DFT results

r2SCAN meta-GGA predicts that ferroelectric NNaO2 has a unit cell dimension b of 5.384 Å, a c lattice constant of 5.497 Å, a theoretical density of 2.240 g/cm3, an avg. NN distance rNN of 1.556 Å and a maximum distance from Na to its first-shell neighbors of 2.549 Å. When it is measured, a = 3.518, b = 5.382, c = 5.535 Å (120 K, on the paper's own axes) and the density is 2.168 g/cm³ (given as specific gravity).